Mg₂Rb₃Cl₇ in I4/mmm was studied in r2SCAN+rVV10, where its mass per unit volume equals 2.87 g/cm³, its signed distance to the hull of all other phases (positive above) equals -1 meV per atom and its cohesive energy Ec equals 3.59 eV/atom.
Tb5Ag2Sb in Fmmm was studied in r2SCAN+rVV10, where its mass per unit volume equals 8.92 g/cm³, its signed distance to the hull of all other phases (positive above) equals 73 meV per atom and its DOS at the Fermi level equals 0.86 per eV per atom.
As measured, V3Se4 (C2/m) has a volume of 18.24 Å³/atom (diffraction). V3Se4 in P63/m was studied in GGA-PBEsol, where its cell volume per atom equals 18 Å³/atom.
Within DD-r2SCANH with spin-orbit coupling, Cs2AcF5 in Pnma is found to have a calculated VBM–CBM gap of 10.9 eV.
KTl₃Bi₂O₈B₂ in P1 was studied in r²SCAN, where its cell volume per atom equals 18 Å³/atom.
Ca2YN2 in R-3m was studied in r2SCAN+rVV10, where its shear elastic modulus equals 21 GPa and its E-modulus equals 57 GPa.
Within r2SCAN+rVV10, HgBeTe2 in I-42d is found to have a shear elastic modulus of 23 GPa and an E-modulus of 61 GPa.
GaScO₃ in C2/m was studied in r2SCAN+rVV10, where its mass per unit volume equals 4.62 g/cm³ and its cohesive energy Ec equals 6.18 eV/atom.
Ni₂La₅Si₃ in Cmcm was studied in r²SCAN, where its heat of formation equals -0.6 eV/atom.
V₄O₉ in Pbcn was studied in r2SCAN+U, where its bulk modulus B equals 37 GPa.
Ru₇Ba₈O₂₄ in R3̄m was studied in HSE, where its calculated VBM–CBM gap equals 1.6 eV.
the Ti₇Si₁₆TeO₄₈ (110) surface in P2 was studied in r²SCAN, where its surface formation energy equals 0.7 J m-2.